Q: What does PBE give for a (11-20)-oriented CuAl7 surface [R-3m, No. 166] (thickness t = 4.3 Å)?
A: The WF is 4.23 eV.

Q: What does PBE+D3(BJ) give for an isolated sheet of TaSSe [R3m, No. 160] (layer count 2) (remark: doubtful)?
A: The WF is 5.74 eV.

Q: What does PBE give for a (10-10)-oriented surface of HfN (hafnium nitride) [P63/mmc, No. 194] (thickness t = 10.9 Å)?
A: The WF is 3.78 eV.
As measured, HfN (Fm-3m) has a work function of 3.7 eV.

Task: estimate the PBEsol result for a (110)-oriented MnAu4 surface [I4/m, No. 87] (thickness t = 4.6 Å).
Answer: WF 5.04 eV

Task: estimate the LDA result for a (11-20)-oriented CdMnSSe surface [R3m, No. 160] (thickness t = 7.6 Å) (remark: not the ground state).
Answer: WF 4.56 eV

Task: estimate the PBEsol result for an isolated sheet of W2MoReSe7S (remark: doubtful).
Answer: WF 3.76 eV

Task: estimate the WC result for a (11-20)-oriented surface of TaP (tantalum phosphide) [P-6m2, No. 187] (thickness t = 11.5 Å).
Answer: WF 4.22 eV

Q: What does PBE give for a (100)-oriented VNbO4 surface [I-4m2, No. 119] (thickness t = 7.7 Å)?
A: The WF is 4.35 eV.

Q: What does PBEsol give for an isolated sheet of HfZrSe3Te [Pm, No. 6] (layer count 2)?
A: The WF is 5.04 eV.

Task: estimate the PBEsol result for a (010)-oriented delta-dinickel silicide surface (thickness t = 5.6 Å).
Answer: WF 5.02 eV
In the lab, Ni2Si (Pnma) shows a work function of 4.94 eV.

Q: What does PBE give for a (0001)-oriented β-tin nitride surface (thickness t = 5.2 Å)?
A: The WF is 5.69 eV.

Q: What does LDA give for a (111)-oriented surface of LaB6 (lanthanum hexaboride) [Pm-3m, No. 221] (thickness t = 9.5 Å)?
A: The WF is 4.34 eV.
In experiments on the (111) surface of LaB6 (Pm-3m), the work function is 2.8 eV (single crystal, (111) face, 300 K, field-emission retarding potential).